Calculated properties

MACE-MPA-0 (machine-learned potential) predicts that Pb2SrBaO6 [P4/mmm, #123] has an elastic stiffness constant C44 of 38.49 GPa, a polycrystalline Poisson's ratio ν (Hill average) of 0.287, a polycrystalline longitudinal elastic wave velocity vl of 4.811 km s⁻¹, a polycrystalline transverse sound velocity of 2.628 km s⁻¹ and a Debye temperature ΘD from the average sound velocity of 345.7 K.

DFT-PBEsol gives Ni3Co3FeMn [P-4m2, #115] ((001) biaxial strain, ε = -3%) (remark: doubtful: two programs disagree under PBEsol) a density of states N(E) averaged over approximately EF ± 0.2 eV of 1.240 states/eV per atom and a spin polarization P close to the Fermi level of -5.89 %.

SevenNet-l3i5 (machine-learned potential) gives AlGa3P2Sb2 [Cm] (remark: doubtful: it includes the strain energy of another functional's geometry) a heat of formation of 0.00 eV per atom.

SevenNet-l3i5 (machine-learned potential) predicts that AgAsSe2 [R-3m, #166] (pressure: 1.5 GPa) has an average volume per atom of 21.5 Å3/atom. As measured, AgAsSe2 (R-3m) at ambient pressure has a volume of 22.54 Å³/atom (diffraction).

r²SCAN+D3(BJ) predicts that SnGeS2Te2 [Pm] (at 4.5 GPa) has an average volume per atom of 22.9 Å3/atom.

revPBE gives SrYCo4C4 [F222] a density of states N(E) averaged over approximately EF ± 0.2 eV of 0.723 states/eV per atom.

PW91 gives GaAgCaSb2 [P3m1, #156] (+2% (0001) biaxial strain, out-of-plane dimension fixed) a density of states N(E) averaged over approximately EF ± 0.2 eV of 0.284 states/eV per atom.

HSE06@PBE predicts that Sr2SiCO6 [R32] (+2% biaxial strain in the (0001) plane) has a computed min. direct gap of 5.118 eV.